Simulation summary

## CdPb5Se3Te3 (space group P1), neutral Se antisite on the Te site (next to 1 Cd and 5 Pb), relative to the pure elements, supercell of 24 atoms
r2SCAN results
remark: doubtful: it includes the strain energy of another functional's geometry
formation energy: -0.41 eV

## stannite Cu2GeHgS4, Hg-site P, sublattice concentration 1/4
LDA results
theoretical gap between filled and empty levels: 0.000 eV

## Mn3FeP2 (space group Pmc21), neutral Fe-on-P antisite (site 2 of 2), 24-atom cell
PBEsol results
mean outward shift of the defect site's first shell of neighbours: -0.020 Å
largest shift of a host atom: 0.050 Å

## Al2Ga5Zn4 (space group C2/m)
optB86b-vdW results
remark: doubtful: it includes the strain energy of another functional's geometry
formation energy: 0.06 eV per atom

## Cu2PdY3 (space group P4/mmm), (110) surface plane, 9.7 Å thick film
HISS results
remark: doubtful: it includes the strain energy of another functional's geometry
surface energy: 1.07 J/m²

## Co2Cu6Ni5Pt3 (space group P1)
MACE-MPA-0 (machine-learned potential) results
transverse speed of sound in a polycrystal: 2.492 km/s
elastic Debye temperature: 359.2 K

## Al3CoCu2LiScZr (space group Pm)
LDA results
remark: doubtful: it includes the strain energy of another functional's geometry
energy of mixing from Sc2ZrCoCu2Al3 and Li2ZrCoCu2Al3 in the Amm2 structure: 27.74 meV/atom

## CrF6GaIn (space group C2), neutral interstitial In, 27-atom supercell
PBEsol results
net spin moment of the cell: 11 μB
largest spin moment on one atom: 3.116 μB

## Zr2TaSnSe8, sheet
HSE06 results
density of states within about 0.4 eV of the Fermi level: 0.181 states/eV per atom

## HfZr3P3O (space group Immm)
r2SCAN results
volume: 16.8 Å³ per atom

## Si5Sn2 (space group C2/m)
HSE06 results
volume: 23.8 Å³ per atom

## trilithium arsenide (space group P6_3/mmc), neutral Ar interstitial, 24-atom supercell
r2SCAN results
largest shift of a host atom: 0.503 Å

## kesterite Cu2ZnGeS4 (space group I-4)
r2SCAN results
lattice constant a: 5.307 Å
lattice constant c: 10.53 Å
measured: a = 5.342, c = 10.51 Å (X-ray diffraction)

## Rb2SSb2Se3 (space group P1), Se-site Br (site 2 of 3), sublattice concentration 1/12
r2SCAN results
substitution energy: -0.38 eV

## TiSn3SSe7 (space group P3m1), P substituting for Se (site 4 of 7), 1 in 28
r²SCAN+rVV10 results
remark: doubtful: the moment doesn't fit the electron count, so bands are partly filled on this k-mesh
theoretical gap between filled and empty levels: 0.000 eV

## AsSn2Te (space group P-3m1), Te-site P (site 2 of 2), sublattice concentration 1/9
PET-OMAD-S (machine-learned potential) results
substitution energy: 0.62 eV

## S4Se4Sn3Zr (space group Cm)
HSE06 results
theoretical widest gap near the Fermi level: 0.940 eV
theoretical gap between filled and empty levels: 0.940 eV

## Br6Na3Sc (space group P-31c), (0001) surface plane, 6.5 Å thick film
r2SCAN results
electron affinity: 2.76 eV

## BaHg2 (space group Imma)
PBEsol results
density of states within about 0.4 eV of the Fermi level: 0.695 states/eV per atom

## AlGaInSb3 (space group Amm2), Al-site Ge, sublattice concentration 1/4
HSE06 results
substitution energy: 0.45 eV

## Ir5Pt (space group Cmmm), (010) surface, 17.3 Å film
PBEsol results
work function: 5.71 eV

## BaGa5IrRh (space group C2/m)
HSE06 results
theoretical band gap: 0.00 eV

## AuGeLa2 (space group P4/mmm), Au-site Cu, sublattice concentration 1/8
SevenNet-l3i5 (machine-learned potential) results
substitution energy: 1.28 eV

## Y3Te2Se (space group I4/mmm), (110) surface, 8.9 Å film
HISS results
remark: doubtful: it includes the strain energy of another functional's geometry
surface energy: 0.44 J/m²